Calculated properties

MgSnP2C2 (space group Pmm2) was studied in PET-OMAD-S (machine-learned potential) (remark: doubtful: it relaxed to a cell whose proportions differ from the given one's by over 8%), where its lowest zone-center optical phonon frequency (negative if imaginary) equals -53.70 cm⁻¹.
Within PBEsol+D3(BJ), rhombohedral ordered In0.5Ga0.5Sb0.75P0.25 (space group R3m) is found to have a total DOS at the Fermi energy of 0.110 states/eV per atom.
IrCoNi6Si8 (space group Pm) was studied in LAK, where its DOS near EF (about ±0.4 eV) equals 0.265 states/eV per atom.
xenotime YPO4 was studied in PBEsol, where its calculated smallest direct gap equals 5.862 eV. As measured, it has an optical gap of 8.55 eV (powder, 7 K, exciton peak in VUV luminescence excitation spectrum).
matlockite-type BaFCl (space group P4/nmm) (+0.5% uniaxial strain along [110]) was studied in AM05, where its electron effective mass m* equals 0.56 m_0.
Within PBE+D3, orthorhombic Zn3SeTe2 (space group Cmc21) (+3% biaxial strain in the (001) plane) is found to have a cell volume per atom of 28 Å^3/atom.
hexagonal Ru3Hf3As2P (space group P-6) (-1.5% biaxial strain in the (11-20) plane) was studied in PBEsol, where its c lattice constant equals 3.806 Å, its D_calc equals 12.34 g cm⁻³, its mean NN distance equals 2.516 Å, its minimum first-shell distance around Hf equals 2.654 Å, its longest Hf bond length in the first coordination shell equals 3.508 Å and its strain along the (11-20) plane normal equals 1.386 %.
Within PBEsol, orthorhombic ordered Ba0.5Sr0.5ZrO3 (space group Amm2) (+1.12% shear strain between [100] and [010]) is found to have an electron effective mass m* of 0.54 m_0.
Within PET-OMAD-S (machine-learned potential), hexagonal AlInO3 (space group P63/mmc) (+1% biaxial strain in the (10-10) plane) is found to have a cell volume per atom of 11 Å^3/atom.
Within PBE+D3(BJ), trigonal ordered HfS1.75Se0.25 (space group P3m1) is found to have a lowest zone-center optical phonon frequency (negative if imaginary) of 57.50 cm⁻¹.
w-BN (-3% uniaxial strain along [0001]) was studied in PBEsol, where its mh* (harmonic average over directions) equals 0.746 m_0.
Within PBE, EuNi2As2 (space group I4/mmm) is found to have an a of 4.109 Å, a c lattice constant of 10.14 Å, a D_calc of 8.132 g cm⁻³, a mean NN distance of 2.539 Å, a minimum first-shell distance around As of 2.372 Å and a longest As bond length in the first coordination shell of 2.372 Å. Measurements on it find a = 4.101, c = 10.047 Å (tetragonal ThCr2Si2 type, single crystal, 2 K, single-crystal neutron diffraction).